{"compound": "rhombohedral In3P2", "space_group": "R-3m", "method": "DFT-r2SCAN", "V/N [Å3/atom]": 22}
{"compound": "orthorhombic LaScC", "space_group": "Pmmn", "method": "WC", "calculated bandgap energy [eV]": 0.0}
{"compound": "cubic ordered Cs0.75K0.25H", "space_group": "Pm-3m", "method": "MS1", "calculated bandgap energy [eV]": 2.3}
{"compound": "orthorhombic magnesium dioxide", "space_group": "Cmcm", "method": "BLYP", "calculated bandgap energy [eV]": 1.3, "lab value": "MgO2 (Pa-3): optical gap 4.41 eV (nanostructure, UV-Vis absorption)"}
{"compound": "tetragonal Au2AgSn", "space_group": "P4/mmm", "method": "vdW-DF3-opt2", "formation energy [eV atom⁻¹]": -0.1}
{"compound": "cubic RbK2P", "space_group": "Fm-3m", "method": "DFT-PBEsol", "polycrystalline shear modulus in the Voigt-Reuss-Hill approximation [GPa]": 9.03, "Young's modulus (Voigt–Reuss–Hill average) [GPa]": 22.99, "single-crystal elastic constant C11 [GPa]": 23.31, "single-crystal elastic constant C12 [GPa]": 13.64, "single-crystal elastic constant C44 [GPa]": 13.71}
{"compound": "Ti3CoRh2", "space_group": "P4/mmm", "method": "DFT-HSE06", "density of states within about 0.4 eV of the Fermi energy [states/eV per atom]": 0.438, "maximum spin magnetic moment on a single atom [Bohr magnetons]": 1.790}
{"compound": "Mg2TeS", "space_group": "Pm", "method": "DFT-PBEsol", "formation energy [eV atom⁻¹]": -1.1}
{"compound": "Rb3AuBr2", "space_group": "Immm", "method": "MACE-MPA-0 (machine-learned potential)", "V/N [Å3/atom]": 42}
{"compound": "rhombohedral CaLa2TiO6", "space_group": "R3", "method": "DFT-PBEsol", "ρ [g/cm³]": 5.699, "⟨dNN⟩ [angstrom]": 2.071, "a [angstrom]": 5.783, "unit-cell parameter c [angstrom]": 13.94, "average of the 6 shortest interatomic distances from the Ti site [angstrom]": 1.971}
{"compound": "trigonal ordered In0.5Ga0.25Al0.25As", "space_group": "P3m1", "system": "in the unit cell of In2GaAlP4", "method": "DFT-PBEsol", "calculated bandgap energy [eV]": 0.2}
{"compound": "GeS", "space_group": "Pmn21", "method": "rVV10", "remark": "without LO-TO splitting", "ω_max(Γ) [cm-1]": 216}
{"compound": "monoclinic ordered InP0.8Sb0.2", "space_group": "Cm", "system": "uniaxial strain ∥ [100]: +1%", "method": "DFT-HSE06", "calculated bandgap energy [eV]": 0.7}
{"compound": "orthorhombic MgGeZn2O4", "space_group": "Pmm2", "method": "rVV10", "formation energy [eV atom⁻¹]": -1.7}
{"compound": "cubic VIrSi", "space_group": "F-43m", "method": "mBEEF", "remark": "doubtful", "orientationally averaged effective hole mass (harmonic average) [m0]": 0.836}
{"compound": "tetragonal ordered Hf0.25Zr0.75O2", "space_group": "I-42m", "method": "DFT-PBEsol", "transverse wave speed cT in a polycrystalline solid [km/s]": 3.226, "θD^el [K]": 483.8}
{"compound": "tetragonal ordered In0.5Al0.5As0.5Sb0.5", "space_group": "P-4m2", "method": "DFT-r2SCAN", "calculated minimum direct energy gap [eV]": 0.604}
{"compound": "trigonal barium silicide", "method": "DFT-r2SCAN", "in-plane ρλ product [10⁻¹⁶ Ω m²]": 25.85, "ρλ product along [001] [10⁻¹⁶ Ω m²]": 33.58}
{"compound": "trigonal ordered Cd1.5Hg0.5MnTe3", "space_group": "P3m1", "method": "r²SCAN+rVV10", "remark": "not the ground state", "formation energy [eV atom⁻¹]": -0.5}
{"compound": "monoclinic Pt2AgAu", "space_group": "P2/m", "system": "(001) in-plane biaxial strain of +2%", "method": "rev-vdW-DF2", "V/N [Å3/atom]": 17}
{"compound": "orthorhombic MgPd2O3", "space_group": "Immm", "method": "DFT-PBEsol", "formation energy [eV atom⁻¹]": -0.9}
{"compound": "ZnSiN2", "space_group": "I-42d", "system": "-1% biaxial strain in the (110) plane", "method": "HISS", "remark": "without LO-TO splitting", "ω_max(Γ) [cm-1]": 946}
{"compound": "TiNb2CN2", "space_group": "Cm", "method": "DFT-PBEsol", "average of the 6 shortest interatomic distances from the Nb site [angstrom]": 2.207}
{"compound": "tetragonal PbCd2Hg2Se5", "space_group": "I-4m2", "method": "PET-OMat-S (machine-learned potential)", "formation energy [eV atom⁻¹]": -0.4}
{"compound": "Ag2LiAsTeSe3", "space_group": "P1", "method": "PET-OMAD-S (machine-learned potential)", "formation energy [eV atom⁻¹]": -0.2}
{"compound": "orthorhombic HgPb3S2Se2", "space_group": "Pmm2", "method": "DFT (LDA)", "calculated bandgap energy [eV]": 0.0}
{"compound": "tetragonal V2NiPd5", "space_group": "I4/mmm", "method": "DFT-r2SCAN", "remark": "doubtful", "minimum optical phonon frequency ω_min at the Γ point (imaginary modes negative) [cm-1]": 56.28}
{"compound": "tetragonal zinc molybdenum oxide", "space_group": "I41/a", "system": "at 4 GPa", "method": "DFT-PBEsol", "calculated bandgap energy [eV]": 1.4, "lab value": "ZnMoO4 (wolframite, P2/c) at ambient pressure: band gap 3.22 eV"}
{"compound": "ZrNbAl6", "space_group": "Cmmm", "method": "DFT-r2SCAN", "ρ [g/cm³]": 4.336, "⟨dNN⟩ [angstrom]": 2.733, "a [angstrom]": 5.487, "unit-cell edge length b [angstrom]": 8.786, "unit-cell parameter c [angstrom]": 5.497, "average of the 12 shortest interatomic distances from the Zr site [angstrom]": 2.874}
{"compound": "tetragonal HfTaCu", "space_group": "P4/nmm", "method": "DFT-PBEsol", "remark": "doubtful", "Drude plasma energy ħω_p along the c axis [eV]": 2.982}
{"compound": "orthorhombic ordered TiAsTe0.5Se0.5", "space_group": "Imm2", "method": "PET-MAD-S 1.6 (machine-learned potential)", "max. Γ phonon freq. (computed cell) [cm-1]": 293.8, "formation energy referenced to the Immm phases of TiAsTe and TiAsSe [meV atom⁻¹]": 22.00}
{"compound": "tetragonal Rb2GeCl5Br", "space_group": "I4mm", "method": "PET-OMAD-S (machine-learned potential)", "formation energy [eV atom⁻¹]": -1.4}